{"formula": "La3Al4Si6", "sg": "#164", "xc": "r2SCAN", "volume [Å³ per atom]": 21.8}
{"formula": "Sc7Sb2Te2", "sg": "#44", "xc": "r2SCAN+rVV10", "volume [Å³ per atom]": 23.6}
{"formula": "ThB4 (thorium tetraboride)", "sg": "#127", "xc": "r2SCAN+rVV10", "volume [Å³ per atom]": 10.8, "observed": "volume 10.83 Å³/atom (diffraction)"}
{"formula": "AgInGeSe4", "sg": "#82", "xc": "r2SCAN+rVV10", "volume [Å³ per atom]": 26.0}
{"formula": "ordered Mg0.25Cd0.75O", "sg": "#215", "xc": "r2SCAN", "volume [Å³ per atom]": 15.1}
{"formula": "Sc3Se4", "sg": "#65", "xc": "r2SCAN+rVV10", "volume [Å³ per atom]": 22.4}
{"formula": "BaIn4", "sg": "#139", "xc": "r2SCAN", "volume [Å³ per atom]": 30.3}
{"formula": "BaMgO2", "sg": "#152", "xc": "HSE06", "volume [Å³ per atom]": 16.9}
{"formula": "Cs12Au6Sn", "sg": "#204", "xc": "r2SCAN", "volume [Å³ per atom]": 52.8}
{"formula": "Pd5In2Al", "sg": "Pbam", "xc": "r2SCAN", "volume [Å³ per atom]": 15.9}
{"formula": "Sr2NiGe3", "sg": "#69", "xc": "r2SCAN", "volume [Å³ per atom]": 23.6}
{"formula": "fluorite-type copper dialuminide", "xc": "PBEsol", "volume [Å³ per atom]": 15.7, "observed": "CuAl2 (I4/mcm): volume 14.96 Å³/atom (diffraction)"}